According to DFT-PBEsol, Li₂FeO₂ in P3̄m1 has a volume of 8.5 A^3/atom.
According to DFT-PBEsol, θ-CuGa2 in P4/mmm has a volume of 15.1 A^3/atom. When it is measured, the volume is 15.59 Å³/atom (diffraction).
According to DFT-PBE, Pd₅IrGeSi₂ in Amm2 (-1.5% biaxial strain in the (010) plane) has a volume of 14.8 A^3/atom.
According to DFT-PBEsol, Mn₃Co₆Ga₂Sn in P3̄m1 (-2.4% uniaxial strain along [0001]) has a volume of 11.6 A^3/atom.
At the DFT-r2SCAN level, CsRbZrF₆ in P3̄m1 (-1.5% uniaxial strain along [1-100]) shows a volume of 18.3 A^3/atom.
At the DFT-r2SCAN level, rutile GeO2 in P42/mnm shows a volume of 9.3 A^3/atom. In the lab, it shows a volume of 9.26 Å³/atom (diffraction).
According to SevenNet-0+D3(BJ) (machine-learned potential), orthorhombic MgSiN2 in Pna21 (-2% biaxial strain in the (100) plane) has a volume of 10.3 A^3/atom.
According to PET-OMAD-S (machine-learned potential), AgAs in P63/mmc has a volume of 19.3 A^3/atom.
According to DFT-PBEsol, palladium ditelluride (PdTe₂) in P3̄m1 (-1% uniaxial strain along [1-100]) has a volume of 23.9 A^3/atom. Experimentally, unstrained PdTe2 (P-3m1) has a volume of 23.90 Å³/atom (113 K, diffraction).
At the r2SCAN+D4 level, lanthanum bismuthide (LaBi) in Fm3̄m shows a volume of 36.6 A^3/atom.
According to DFT (LDA), TiMo₃S₄Se₄ in Pmm2 (+1% biaxial strain in the (010) plane) has a volume of 18.7 A^3/atom.
At the DFT-PBE level, HfNbO₄ in P2₁/c shows a volume of 12.5 A^3/atom.
According to PET-MAD-S 1.6 (machine-learned potential), SiGe in Pmma has a volume of 21.4 A^3/atom.
At the DFT-PBE level, PbSnSeTe in P4/mmm (+1.5% uniaxial strain along [100]) shows a volume of 31.7 A^3/atom.
According to MACE-MPA-0 (machine-learned potential), In₄PAs₂Sb in Pmm2 has a volume of 30.4 A^3/atom.
According to MACE-MPA-0 (machine-learned potential), IrCo₂ in P3̄m1 (+1.2% uniaxial strain along [0001]) (remark: not the ground state) has a volume of 12.5 A^3/atom.